First-principles data

Na2Te [Fm-3m], +1.6% uniaxial strain along [111]
functional: PW91
volume: 33.1 Å³ per atom
measured: unstrained Na2Te (Fm-3m): volume = 32.60 Å³/atom (diffraction)

ZnMn2S4 [Fd-3m]
functional: GGA-PBE
density: 4.279 g/cm³
mean distance to the nearest neighbour: 2.330 Å
lattice constant a: 9.804 Å
mean distance from the S site to its 4 nearest neighbours: 2.336 Å

PdNiSi2 [Pmm2], [001] axis strained uniaxially by -2.25%
functional: GGA-PBEsol
density of states within about 0.4 eV of the Fermi level: 0.271 states/eV per atom
energy relative to the unstrained cell: 5.775 meV/atom
uniaxial stress, positive in tension: -6.739 GPa

NaGe2 [P-3m1]
functional: PET-OMAD-S (machine-learned potential)
volume: 23.4 Å³ per atom

Ge7C [P3m1], biaxially strained by -1.6% in the (0001) plane
functional: GGA-PBEsol
remark: doubtful: the k-mesh, or the interpolation on it, may be too coarse
density of states within about 0.2 eV of the Fermi level: 0.122 states/eV per atom

ZrSiO4 [C2221], fixed GeSiO4 cell
functional: GGA-PBE
mean distance to the nearest neighbour: 1.733 Å
mean distance from the Zr site to its 4 nearest neighbours: 1.974 Å

ZrPCl [P-4m2], under an applied pressure of 0.5 GPa
functional: DFT-LDA
hole mass (harmonic mean over directions): 0.933 m_e

PdAu [R-3m], biaxially strained by +0.75% in the (0001) plane
functional: GGA-PBEsol
lattice constant a: 2.839 Å
lattice constant c: 13.62 Å
density: 15.90 g/cm³
mean distance to the nearest neighbour: 2.800 Å
shortest distance from Au to its first shell of neighbours: 2.800 Å
longest distance from Au to its first shell of neighbours: 2.839 Å

NiO2, freestanding sheet, ε_biax = +1.5% in plane
functional: WC
lowest optical phonon at the zone centre (negative if imaginary): 483.1 cm⁻¹

Na3HF2 [C2/m], [100] axis strained uniaxially by -0.8%
functional: HSE06@PBE
calculated band gap: 5.35 eV

KFeBr4 [P4/mmm]
functional: GGA-PBEsol
largest spin moment on one atom: 3.498 μB

NiAs-type MnSe, biaxially strained by +2% in the (0001) plane
functional: GGA-PBEsol
volume: 18.1 Å³ per atom
measured: unstrained MnSe (P63mc): volume = 24.70 Å³/atom (diffraction)